orthorhombic Mo₂WTa₃ (space group Amm2, no. 38), uniaxial strain ∥ [010]: -1.5%
functional: DFT-PBEsol
average DOS within approximately ±0.2 eV of the Fermi level: 0.668 states/eV per atom
E(ε) − E(0): 2.608 meV per atom
σ_uniaxial (tensile > 0): -3.089 GPa

SmLaRh2Pt2 (space group Imm2)
functional: DFT-r2SCAN
net spin moment: 0.9 μ_B/atom

tetragonal AlInSc₃N₅ (space group I4mm, no. 107), +3% (110) biaxial strain
functional: DFT-PBEsol
out-of-plane strain ε⊥ for the (110) orientation: -1.781 %

tetragonal Hf₂N (space group P4₂/mnm, no. 136), uniaxial strain ∥ [001]: +1%
functional: DFT-r2SCAN
average DOS within approximately ±0.2 eV of the Fermi level: 0.407 states/eV per atom

rhombohedral Al₂YLaO₆ (space group R32, no. 155), +3.6% axial strain along [112̄0] at fixed cross-section
functional: DFT (LDA)
remark: doubtful: the cells may differ in a second way, such as a distortion that only some of them made, so their differences needn't come from the stated change
hole eff. mass (directional harmonic avg.): 1.027 m_e

trigonal VNbTaN₃ (space group P3m1, no. 156), +3% axial strain along [0001] at fixed cross-section
functional: PET-OMat-S (machine-learned potential)
E(ε) − E(0): 19.57 meV per atom
σ_uniaxial (tensile > 0): 19.69 GPa

trigonal InAgNi (space group P3m1, no. 156)
functional: DFT-PBEsol
mass density: 9.801 g/cm3
nearest-neighbor distance averaged over all atoms: 2.578 angstrom
lattice parameter a: 4.422 angstrom
unit-cell parameter c: 11.26 angstrom
mean Ag-site bond distance (CN = 14): 2.995 angstrom

hexagonal WNbO₄ (space group P6̄m2, no. 187)
functional: r²SCAN+D3(BJ)
remark: doubtful: it includes the strain energy of another functional's geometry
E_f: -2.2 eV/atom

orthorhombic Ni₅PdFeMn (space group Immm, no. 71)
functional: MACE-MPA-0 (machine-learned potential)
K0: 193 GPa

hexagonal SiSn (space group P6₃mc, no. 186)
functional: PET-OMAD-S (machine-learned potential)
G_VRH: 29.26 GPa
VRH Young's modulus: 75.13 GPa
elastic stiffness c11: 97.18 GPa
elastic stiffness c12: 40.95 GPa
elastic stiffness c13: 33.16 GPa
elastic stiffness c33: 112.4 GPa

trigonal PtSSe (space group P3̄m1, no. 164), P3̄m1 atomic arrangement with 25% mixed pairs
functional: PBE+D3(BJ)
atomic volume: 19 Å^3/atom

TiN (space group P63/mmc), on the lattice of ZrN
functional: DFT-PBEsol
remark: doubtful
mean Fermi velocity ⟨vF⟩: 2.900 10⁵ m/s

WMo (space group Cmmm), -4.5% biaxial strain in the (001) plane, other dimensions held
functional: EAM (force field)
E(ε) − E(0): 150.0 meV per atom
half-trace of the in-plane stress tensor (compression negative): -37.19 GPa

Zr3MoN4 (space group Cmmm), at 3 GPa
functional: DFT-PBEsol
atomic volume: 11 Å^3/atom

monoclinic InNa₅Se₂S₂ (space group P2₁, no. 4), uniaxial strain ∥ [001]: +1%
functional: DFT-PBEsol
lattice parameter a: 6.800 angstrom
cell parameter along the b axis: 9.046 angstrom
unit-cell parameter c: 7.977 angstrom
mass density: 3.058 g/cm3
nearest-neighbor distance averaged over all atoms: 2.662 angstrom
distance from sodium to the closest atom in its first coordination shell: 2.719 angstrom

monoclinic CSi₃O₈ (space group C2/m, no. 12)
functional: AM05
calculated direct gap Eg,dir: 3.089 eV

rhombohedral Fe₃SO₆ (space group R3, no. 146), at a pressure of 15 GPa
functional: DFT (LDA)
average DOS within approximately ±0.2 eV of the Fermi level: 0.773 states/eV per atom
spin polarisation in the vicinity of the Fermi level: -54.88 %
maximum site-projected spin moment: 3.101 Bohr magnetons

CaSn2O3 (space group P4/nmm)
functional: rev-vdW-DF2
E_f: -1.9 eV/atom

InGaN2 (space group R3m)
functional: HSEsol
calculated energy band gap: 1.1 eV
lab value: In0.5Ga0.5N (alloy, wurtzite, P63mc): band gap 1.75 eV (film, 295 K, optical absorption)

Pb2HgSe3 (space group P-3m1), at 3 GPa
functional: DFT-PBE
lattice parameter a: 4.247 angstrom
unit-cell parameter c: 10.19 angstrom
mass density: 8.884 g/cm3
nearest-neighbor distance averaged over all atoms: 2.960 angstrom
distance from selenium to the closest atom in its first coordination shell: 2.889 angstrom
longest Se–neighbour distance in the first coordination sphere: 3.034 angstrom

ScTaSb2Cl2 (space group P2/m)
functional: PBE+D3(BJ)
mean Sb-site bond distance (CN = 5): 2.993 angstrom

trigonal TiCuS₂ (space group P3̄m1, no. 164)
functional: DFT (LDA)
remark: doubtful: it includes the strain energy of another functional's geometry
E_f: -1.1 eV/atom

In3GaN4 (space group Cc)
functional: SCAN
remark: doubtful: it includes the strain energy of another functional's geometry
total energy with respect to the Cm configuration with 42% unlike-atom pairs: -8.110 meV per atom

monoclinic Fe₂Mn (space group C2/m, no. 12), -1.6% (010) biaxial strain
functional: DFT-PBEsol
lattice parameter a: 7.591 angstrom
cell parameter along the b axis: 3.492 angstrom
unit-cell parameter c: 2.411 angstrom
mass density: 9.070 g/cm3
nearest-neighbor distance averaged over all atoms: 2.403 angstrom
distance from manganese to the closest atom in its first coordination shell: 2.403 angstrom

tetragonal InSc₂YN₄ (space group I4/mmm, no. 139), +2.25% shear deformation between [110] and [001]
functional: PET-MAD-S 1.6+D3(BJ) (machine-learned potential)
remark: without LO-TO splitting
ω_max(Γ): 539 1/cm

hexagonal BaC₂ (space group P6/mmm, no. 191)
functional: DFT-PBE
remark: doubtful
average DOS within approximately ±0.2 eV of the Fermi level: 0.249 states/eV per atom

tetragonal Mo₃W (space group P4/mmm, no. 123), +1.5% (001) biaxial strain
functional: DFT-PBEsol
atomic volume: 16 Å^3/atom

trigonal GaAuTe₂ (space group P3̄m1, no. 164)
functional: DFT-r2SCAN
average DOS within approximately ±0.2 eV of the Fermi level: 0.430 states/eV per atom
mean Fermi velocity ⟨vF⟩: 7.350 10⁵ m/s

tetragonal AlIn₂As₃ (space group I4̄m2, no. 119), keeping the In₂AlP₃ lattice
functional: DFT-PBEsol
nearest-neighbor distance averaged over all atoms: 2.459 angstrom
mean As-site bond distance (CN = 4): 2.484 angstrom

orthorhombic PbAl₁₃Co₂ (space group Amm2, no. 38)
functional: DFT-PBEsol
average DOS within approximately ±0.4 eV of the Fermi level: 0.524 states/eV per atom

klockmannite CuSe (space group P63/mmc), started as P63/mmc
functional: DFT-PBE
E_f: -0.1 eV/atom
lab value: formation enthalpy -0.205 eV/atom (α, 298.15 K, direct synthesis calorimetry)

tetragonal Ge₂SiC (space group P4̄m2, no. 115), -2% (001) biaxial strain
functional: DFT-PBE
atomic volume: 17 Å^3/atom